Compound; Space group; System; Theory; Remark; Calculated band gap [eV]; experiment
BaMg2O8Sb2; R-3; on the lattice of BaMg2As2O8; HSE06; -; 4.11; -
As2In3; R-3m; on the lattice of Sc3As2; PBEsol; -; 0.00; -
Ti2As; P-62m; -; optB88-vdW; -; 0.00; -
Ba2MgO6Se; Fm-3m; on the lattice of Ba2MgTeO6; M06; -; 3.25; -
Cd7Se6Te; R3m; -; B1WC; -; 0.77; -
CaCo2O6; P-31m; -; TASK; -; 0.00; -
YRhPtZn; F-43m; -; r²SCAN+D3(BJ); -; 0.00; -
AuNb2Ta2; C2/m; -; HSE06; -; 0.00; -
PbCd3Se4; Cm; -; r²SCAN; -; 1.31; -
GaKSe2; C2/c; -; r²SCANh; -; 3.52; -
CsLiTe; P-6m2; -; HSE12; -; 3.10; -
Hf2Nb2Si4TaTi; P2/m; -; HSE03; -; 0.00; -
Al3As2InN2; Cm; -; rVV10; -; 0.00; -
BiNaO6Sc2; R3; -; LAK; -; 2.60; -
Au4Cr; C2/m; +3% biaxial strain in the (001) plane; HSE06; -; 0.00; -
MoNb2Ta; Pmmm; on the lattice of Nb2WMo; HSE06; -; 0.00; -
MgTe; P-3m1; -; evGW0@PBEsol; -; 3.28; MgTe (phase not stated): band gap 3.6 eV
Si2Sn; I-4m2; -2% biaxial strain in the (001) plane; evGW0@r²SCAN; -; 0.65; -
MgGeN2 (magnesium germanium nitride); R-3m; -1.5% biaxial strain in the (10-10) plane; HSE06; -; 3.85; MgGeN2 (Pna21): band gap 4.28 eV (film, optical transmittance)
Hf2N3Ru; Immm; on the lattice of Hf2NbN3; HSE06; -; 0.00; -
Si3Ge2Sn; I-4m2; -3.6% uniaxial strain along [001]; revM06; -; 1.55; -
MnFeF6; R-3; -; r²SCAN; not the ground state; 0.00; -
Mg6SSe2Te3; Pm; +1.2% biaxial strain in the (100) plane; r²SCAN+D3(BJ)-ATM; -; 2.58; -
Zr2TiS3H3Br3; Cm; -; LDA; -; 1.28; -
BaBrLuO6; P312; at 6 GPa; HSE06; -; 3.03; -
ZrO (zirconium monoxide); Fm-3m; on the lattice of ZrC; HSE06; -; 0.00; -
TiPdSi; P-6m2; -; PBEsol+DMFT; -; 0.00; -
C2GeSc6Si; Fm-3m; +1.6% biaxial strain in the (001) plane; HSE06; -; 0.00; -
Mo3Rh; P6_3/mmc; on the lattice of Ru3Rh; HSE06; -; 0.00; -
SrAuGaN; P4/nmm; -; HSE06; -; 0.00; -
Cu3InSb; P-6m2; -; vdW-DF3-opt1; -; 0.00; -
GeTi3; Pm-3m; -; HSE06; -; 0.00; -